We ran PBE+D3(BJ) on an isolated sheet of Mo3SnTe8 and found that its lattice constant a is 3.503 Å, its unit-cell parameter b is 6.259 Å, its nearest-neighbor distance averaged over all atoms is 2.778 Å, its geometric thickness (center to center of the outermost atoms) is 11.30 Å, its shortest Sn nearest-neighbour distance is 2.872 Å and its longest Sn–X distance (X = first-shell neighbor) is 3.503 Å.
We ran PBEsol on HfTiN (Cmmm, #65) (-2% [010] uniaxial strain) and found that its lattice constant a is 6.980 Å, its unit-cell parameter b is 7.341 Å, its length of lattice vector c is 3.138 Å, its crystallographic density D_x is 9.930 g/cc, its nearest-neighbor distance averaged over all atoms is 2.113 Å and its shortest N nearest-neighbour distance is 2.097 Å.
When GaAlO3 (R-3) is calculated with PBEsol, the lattice constant a is 4.886 Å, the length of lattice vector c is 13.26 Å, the crystallographic density D_x is 5.258 g/cc, the nearest-neighbor distance averaged over all atoms is 1.884 Å, the shortest O nearest-neighbour distance is 1.876 Å and the longest O–X distance (X = first-shell neighbor) is 2.102 Å.
When Zn2SSe (P3m1) is calculated with PBEsol, the lattice constant a is 3.881 Å, the length of lattice vector c is 6.379 Å, the crystallographic density D_x is 4.825 g/cc and the nearest-neighbor distance averaged over all atoms is 2.352 Å.
We ran PBE on AuInSTe (R3m, #160) (under 3 GPa pressure) and found that its lattice constant a is 4.268 Å, its length of lattice vector c is 20.93 Å, its crystallographic density D_x is 7.114 g/cc, its nearest-neighbor distance averaged over all atoms is 2.544 Å, its shortest Te nearest-neighbour distance is 2.829 Å and its longest Te–X distance (X = first-shell neighbor) is 2.829 Å.
When Ba3V2IrO9 (P6_3/mmc, #194) is calculated with PBE+U, the lattice constant a is 5.774 Å and the length of lattice vector c is 13.90 Å.
When CeB6 (cerium hexaboride) (Pm-3m, #221) (+0.5% [111] uniaxial strain) is calculated with PBE, the lattice constant a is 4.120 Å, the crystallographic density D_x is 4.868 g/cc, the nearest-neighbor distance averaged over all atoms is 1.834 Å, the shortest Ce nearest-neighbour distance is 3.020 Å, the longest Ce–X distance (X = first-shell neighbor) is 3.040 Å and the mean lateral strain ε_lat is -0.158 %. In the lab, unstrained CeB6 (Pm-3m) shows a density of 4.87 g/cm³ (298 K). In the lab, unstrained CeB6 (cubic, Pm-3m) shows a = 4.138 Å.
We ran PBE+U on La2MnVO6 (P2_1/c, #14) and found that its lattice constant a is 5.612 Å, its unit-cell parameter b is 5.720 Å, its length of lattice vector c is 9.799 Å and its lattice parameter β (conventional cell) is 124.8 deg.
We ran PBEsol on InGaNAs (P3m1, #156) and found that its lattice constant a is 3.745 Å, its length of lattice vector c is 12.45 Å, its crystallographic density D_x is 6.005 g/cc, its nearest-neighbor distance averaged over all atoms is 2.193 Å, its shortest As nearest-neighbour distance is 2.362 Å and its longest As–X distance (X = first-shell neighbor) is 2.671 Å.
We ran PBE on chalcopyrite magnesium silicon nitride (-0.8% [001] uniaxial strain) and found that its lattice constant a is 4.642 Å, its length of lattice vector c is 8.017 Å, its crystallographic density D_x is 3.091 g/cc, its nearest-neighbor distance averaged over all atoms is 1.850 Å, its shortest N nearest-neighbour distance is 1.763 Å and its longest N–X distance (X = first-shell neighbor) is 1.763 Å. As measured, unstrained MgSiN2 (Pna21) has a density of 3.12 g/cm³ (X-ray density, X-ray powder diffraction).
We ran PBE on PbCdSeTe (R3m, #160) (under 2 GPa pressure) and found that its lattice constant a is 4.310 Å, its length of lattice vector c is 21.00 Å, its crystallographic density D_x is 7.758 g/cc, its nearest-neighbor distance averaged over all atoms is 2.969 Å, its shortest Te nearest-neighbour distance is 3.022 Å and its longest Te–X distance (X = first-shell neighbor) is 3.199 Å.
We ran PBE+U on KScV2F10 (Pmma, #51) and found that its lattice constant a is 7.898 Å, its unit-cell parameter b is 7.492 Å and its length of lattice vector c is 6.485 Å.
When SnSi4C5 (Cm) (+1% uniaxial strain along [010]) is calculated with PBEsol, the lattice constant a is 10.52 Å, the unit-cell parameter b is 3.198 Å, the length of lattice vector c is 7.774 Å, the crystallographic density D_x is 4.255 g/cc, the nearest-neighbor distance averaged over all atoms is 1.906 Å and the shortest C nearest-neighbour distance is 1.857 Å.
We ran r2SCAN on TaW2N3 (R32, #155) ((0001) biaxial strain, ε = +1%) and found that its lattice constant a is 5.058 Å, its length of lattice vector c is 8.588 Å, its crystallographic density D_x is 15.46 g/cc, its nearest-neighbor distance averaged over all atoms is 2.209 Å, its shortest N nearest-neighbour distance is 2.209 Å and its longest N–X distance (X = first-shell neighbor) is 2.216 Å.
When AlAsO4 (aluminum arsenate) (I-4, #82) ((001) biaxial strain, ε = +0.8%) is calculated with PBEsol, the lattice constant a is 5.163 Å, the length of lattice vector c is 7.522 Å, the crystallographic density D_x is 2.748 g/cc, the nearest-neighbor distance averaged over all atoms is 1.706 Å, the shortest O nearest-neighbour distance is 1.696 Å and the longest O–X distance (X = first-shell neighbor) is 1.757 Å. When unstrained AlAsO4 (trigonal, P3121) is measured, the density is 3.359 g/cm³.
We ran r2SCAN on Sr2Nb2O7 (Cmc21) and found that its lattice constant a is 3.965 Å, its unit-cell parameter b is 26.90 Å, its length of lattice vector c is 5.736 Å, its crystallographic density D_x is 5.136 g/cc, its nearest-neighbor distance averaged over all atoms is 2.013 Å and its shortest Nb nearest-neighbour distance is 1.821 Å. Experimentally, it has a = 3.933, b = 26.726, c = 5.683 Å (diffraction, on the paper's own axes) and a density of 5.206 g/cm³ (from XRD lattice parameters).
When HfPtS4 (P2/m, #10) (-1.6% [001] uniaxial strain) is calculated with PBE+D3(BJ), the lattice constant a is 5.651 Å, the unit-cell parameter b is 3.605 Å, the length of lattice vector c is 5.789 Å, the crystallographic density D_x is 7.075 g/cc, the nearest-neighbor distance averaged over all atoms is 2.444 Å and the shortest Pt nearest-neighbour distance is 2.420 Å.
When FeSb (Cmcm) (-0.5% biaxial strain in the (001) plane) is calculated with PBEsol, the lattice constant a is 3.946 Å, the unit-cell parameter b is 6.778 Å, the length of lattice vector c is 4.996 Å, the crystallographic density D_x is 8.830 g/cc, the nearest-neighbor distance averaged over all atoms is 2.543 Å and the shortest Fe nearest-neighbour distance is 2.498 Å. Experiment gives unstrained FeSb (hexagonal, P63/mmc) a density of 8.05 g/cm³ (X-ray diffraction).
We ran PBE on TiMoN2 (P6_3/mmc, #194) and found that its lattice constant a is 2.861 Å, its length of lattice vector c is 11.18 Å, its crystallographic density D_x is 7.200 g/cc and its nearest-neighbor distance averaged over all atoms is 2.155 Å.
We ran PBE on MoWN2 (P3m1, #156) and found that its lattice constant a is 2.857 Å, its length of lattice vector c is 22.95 Å, its crystallographic density D_x is 12.60 g/cc, its nearest-neighbor distance averaged over all atoms is 2.178 Å, its shortest N nearest-neighbour distance is 2.170 Å and its longest N–X distance (X = first-shell neighbor) is 2.202 Å.
When GeCrTe3 (R-3) (+2% biaxial strain in the (0001) plane) is calculated with PBE+D3(BJ), the lattice constant a is 6.956 Å, the length of lattice vector c is 19.24 Å, the crystallographic density D_x is 6.271 g/cc, the nearest-neighbor distance averaged over all atoms is 2.607 Å, the shortest Te nearest-neighbour distance is 2.626 Å and the longest Te–X distance (X = first-shell neighbor) is 2.755 Å. As measured, unstrained GeCrTe3 (trigonal, R-3) has a density of 6.091 g/cm³ (293 K, calculated from X-ray cell). As measured, unstrained GeCrTe3 (trigonal R-3 layered) has a = 6.827, c = 20.562 Å (single crystal, hexagonal setting, literature diffraction).
We ran LDA on Co7Ge4 (P-6m2) (+1.5% biaxial strain in the (0001) plane) and found that its lattice constant a is 3.940 Å, its length of lattice vector c is 9.595 Å, its crystallographic density D_x is 9.052 g/cc, its nearest-neighbor distance averaged over all atoms is 2.312 Å, its shortest Co nearest-neighbour distance is 2.275 Å and its longest Co–X distance (X = first-shell neighbor) is 2.598 Å.
When SnGe (I2_12_12_1, #24) ((001) biaxial strain, ε = -0.8%) is calculated with PBEsol, the lattice constant a is 6.057 Å, the unit-cell parameter b is 6.061 Å, the length of lattice vector c is 12.30 Å, the crystallographic density D_x is 5.629 g/cc, the nearest-neighbor distance averaged over all atoms is 2.570 Å and the shortest Sn nearest-neighbour distance is 2.622 Å.
When HfZrCN (R3m, #160) is calculated with PBEsol, the lattice constant a is 3.240 Å, the length of lattice vector c is 15.89 Å, the crystallographic density D_x is 10.19 g/cc and the nearest-neighbor distance averaged over all atoms is 2.281 Å.
We ran PBE on TiWO5 (Pmn2_1, #31) ((001) biaxial strain, ε = -1.6%) and found that its lattice constant a is 3.741 Å, its unit-cell parameter b is 3.877 Å, its length of lattice vector c is 12.83 Å, its crystallographic density D_x is 5.563 g/cc, its nearest-neighbor distance averaged over all atoms is 1.805 Å and its shortest O nearest-neighbour distance is 1.699 Å.
We ran PBE+U on Gd2Cu3P4 (Ibam) and found that its lattice constant a is 9.865 Å, its unit-cell parameter b is 11.09 Å and its length of lattice vector c is 5.518 Å.
We ran PBE+D3(BJ) on Ge2CO2 (I-4m2, #119) ((001) biaxial strain, ε = -3%) and found that its lattice constant a is 3.037 Å, its length of lattice vector c is 12.95 Å, its crystallographic density D_x is 5.261 g/cc, its nearest-neighbor distance averaged over all atoms is 1.828 Å, its shortest O nearest-neighbour distance is 1.805 Å and its longest O–X distance (X = first-shell neighbor) is 1.805 Å.
When Ba2Ni3F10 (C2/m, #12) is calculated with PBE+U, the lattice constant a is 18.72 Å, the unit-cell parameter b is 6.016 Å, the length of lattice vector c is 7.910 Å and the lattice parameter β (conventional cell) is 111.8 deg. In experiments on it, a = 18.542, b = 5.958, c = 7.821 Å (diffraction structure determination, on the paper's own axes).
When Cd2STe (P3m1, #156) is calculated with PBEsol, the lattice constant a is 4.337 Å, the length of lattice vector c is 7.125 Å, the crystallographic density D_x is 5.500 g/cc, the nearest-neighbor distance averaged over all atoms is 2.592 Å, the shortest Cd nearest-neighbour distance is 2.513 Å and the longest Cd–X distance (X = first-shell neighbor) is 2.804 Å.
When HfTiGe2Si2 (F222) (+0.8% biaxial strain in the (010) plane) is calculated with PBE, the lattice constant a is 5.087 Å, the unit-cell parameter b is 8.631 Å, the length of lattice vector c is 8.983 Å, the crystallographic density D_x is 7.204 g/cc, the nearest-neighbor distance averaged over all atoms is 2.669 Å and the shortest Ti nearest-neighbour distance is 2.689 Å.
When TaWC2 (C2/m, #12) is calculated with PBEsol, the lattice constant a is 10.31 Å, the unit-cell parameter b is 3.104 Å, the length of lattice vector c is 5.411 Å, the crystallographic density D_x is 15.16 g/cc, the nearest-neighbor distance averaged over all atoms is 2.155 Å and the lattice parameter β (conventional cell) is 100.2 deg.
We ran PBEsol on TiRu3O8 (P2/m, #10) and found that its lattice constant a is 4.525 Å, its unit-cell parameter b is 3.051 Å, its length of lattice vector c is 8.990 Å, its crystallographic density D_x is 6.409 g/cc, its nearest-neighbor distance averaged over all atoms is 1.942 Å and its lattice parameter β (conventional cell) is 90.01 deg.